Crystal	Symmetry	Case	Method	Remark	Result	lab value
cubic Laves phase SrPd2	Fd-3m	Ag substituting for Pd, 1 in 16	DFT (PBEsol)	-	unit-cell edge length a 7.808 angstrom; doped-site bond distance d_avg, averaged over the 6 nearest neighbours 2.763 angstrom; ΔV/V (per-atom volumes) 1.018 %	-
6H-zinc monosulfide	P6_3mc, #186	-	Stillinger-Weber (force field)	-	volume per atom 19.7 Å³/atom	ZnS (16-layer polytype, P63mc): volume 19.78 Å³/atom (diffraction)
hexagonal intermetallic AlCu	P-6m2, #187	(11-20) surface plane, 4.1 Å thick layer	DFT-LDA	doubtful: it includes the strain energy of another functional's geometry	surface energy γ 1.48 J/m^2	-
tetragonal zinc lanthanum oxide (ZnLa2O4)	I4/mmm, #139	-	DFT (PBEsol)	-	volume per atom 13.6 Å³/atom	-
WGeSi	I4mm	(100) surface, 8.2 Å film	optB86b-vdW	-	work function 5.01 eV	-
trigonal ordered LiFeSTe0.25Se0.75	P3m1, #156	-	DFT-LDA	-	volume per atom 17.4 Å³/atom	-
monoclinic AlTaO4 (aluminum orthotantalate)	C2/m, #12	(100) surface plane, 17.4 Å thick layer	HSE06@PBE	-	computed Eg 5.71 eV	-
wurtzite cadmium(II) telluride	-	(11-20) surface plane, 9.2 Å thick layer	DFT (PBEsol)	-	VBM depth below vacuum 5.41 eV	CdTe (F-43m): ionisation energy 5.9 eV (sum of gap and electron affinity)
orthorhombic ordered Ga0.5Al0.5As0.5Sb0.5	Pmm2, #25	Pb atom occupying a Ga lattice site, substitution level 1/8	DFT-LDA	doubtful: it includes the strain energy of another functional's geometry	substitutional energy 1.09 eV	-
zinc-blende AlAs	F-43m	S substituting for As, 1 in 16	DFT-LDA	doubtful	total spin magnetic moment of the cell 0.000 Bohr magnetons; highest spin moment of any atom 0.000 Bohr magnetons	-
brucite MgH2O2	-	ultrathin sheet, thickness of 5 layers	HSE06@PBE	-	VBM depth below vacuum 5.87 eV	-
trigonal ZrWS3Se	P3m1, #156	Re atom occupying a W lattice site, substitution level 1/4	GFN1-xTB (tight binding)	doubtful: it relaxed to a cell whose proportions differ from the given one's by over 8%	density of states within about 0.4 eV of the Fermi energy 0.323 states/eV per atom	-
tetragonal cobalt nickel silicide (CoNiSi4)	P4/mmm, #123	(101) surface plane, 12.3 Å thick layer	DFT (PBEsol)	-	density of states within about 0.2 eV of the Fermi energy 0.256 states/eV per atom	-
orthorhombic palladium diselenide	Pbca, #61	(100) surface plane, 6.3 Å thick layer	DFT (PBE)	-	average nearest-neighbor distance 2.491 angstrom; height difference between the highest and lowest nuclei in the film 4.821 angstrom; min. internuclear distance 2.461 angstrom	-
CaCu3Ti4O12	Im-3	Fe substituting for Ti, 12.5% Fe	DFT (PBE)	doubtful	total spin magnetic moment of the cell 5.926 Bohr magnetons; highest spin moment of any atom 1.387 Bohr magnetons	-
tetragonal intermetallic Hf2Ag	I4/mmm, #139	(001) surface plane, 5.9 Å thick layer	DFT (PBE)	doubtful: it includes the strain energy of another functional's geometry	surface energy γ 2.74 J/m^2	-
rhombohedral TiSn2S3Se3	R3, #146	ultrathin sheet, thickness of 3 layers	r²SCAN+rVV10	-	computed Eg 0.18 eV	-
rhombohedral ZnSiP2 (zinc silicon diphosphide)	R3m, #160	(11-20) surface plane, 5.7 Å thick layer	DFT (PBEsol)	-	surface energy γ 0.78 J/m^2	-
ZrSnGe4Si2O16	Cm	-	rigid-ion Morse (force field)	-	volume per atom 9.8 Å³/atom	-
monoclinic TiSiO4 (titanium orthosilicate)	P2/c, #13	(001) surface plane, 8.9 Å thick layer	DFT (PBE)	-	electron affinity (EA) 4.30 eV	-
orthorhombic intermetallic Co2PtPd	Pmmm, #47	-	DFT (PBE)	-	unit-cell edge length a 2.679 angstrom; cell length b 3.732 angstrom; lattice parameter c 5.362 angstrom; ρ 12.99 g/cm^3; average nearest-neighbor distance 2.651 angstrom; min. internuclear distance 2.642 angstrom	-
Li3Au	Fm-3m	-	DFT (PBEsol)	-	density of states within about 0.4 eV of the Fermi energy 0.332 states/eV per atom	-
monoclinic BiSbTe3	P2/m, #10	ultrathin sheet, thickness of 2 layers	PBE+D3(BJ)	-	electron band mass 0.09 mₑ	-
bulk Janus 3R-MoSSe	-	-	HSE03	-	computed Eg 1.02 eV	MoSSe (P3m1): band gap 1.96 eV (film, 1 layer, 13 K, scanning tunnelling spectroscopy)